A neutral Sn-on-Ge antisite in GeSn3O8 (P2/m) (48-atom cell, from the pure elements) was studied in PBEsol, where its formation enthalpy equals -0.27 eV.
Experimentally, Ga (Cmce) has a volume of 19.59 Å³/atom (diffraction). Within MACE-MPA-0 (machine-learned potential), alpha-Ga is found to have an average volume per atom of 20.2 Å3/atom.
Within r2SCAN, the (010) surface of Ti2SiGe (P21/m) (9.1 Å film) (remark: doubtful: it includes the strain energy of another functional's geometry) is found to have a specific surface energy of 1.72 J/m^2.
Within rev-vdW-DF2, PTaC2 (R3m) is found to have a calculated VBM–CBM gap of 0.00 eV.
Within WC, Mn at the Fe position (MnFe) in L12 FePd<sub>3</sub> (Pm-3m, #221) (with 25% manganese) is found to have a mean density of states in a window of roughly ±0.4 eV centred on E<sub>F</sub> of 0.872 states/eV per atom, a spin polarization near the Fermi level of -33.61 %, a M<sub>tot</sub> per cell of 17.51 Bohr magnetons and a maximum site-projected spin moment of 3.925 Bohr magnetons.
SrHg(110) (Pm-3m, #221) (film 8.5 angstroms in thickness) was studied in PBEsol (remark: doubtful: it includes the strain energy of another functional's geometry), where its specific surface energy equals 0.59 J/m^2.
A neutral S vacancy (VS) (site 6 of 7) in Cd<sub>6</sub>ZnS<sub>7</sub> (P1, #1) (supercell of 28 atoms) was studied in PBEsol, where its mean outward relaxation of the nearest neighbours around the defect equals -0.303 Å and its maximum change in position of a host atom equals 0.639 Å.
A (110) film of MgO (~12 Å thick, outermost Mg replaced by Zn) was studied in PBEsol, where its mean nearest-neighbor separation equals 2.061 Å, its thickness t measured between outermost atomic centres equals 10.32 Å and its separation between a replacement atom and the closest atom in the rest of the thin film equals 2.053 Å.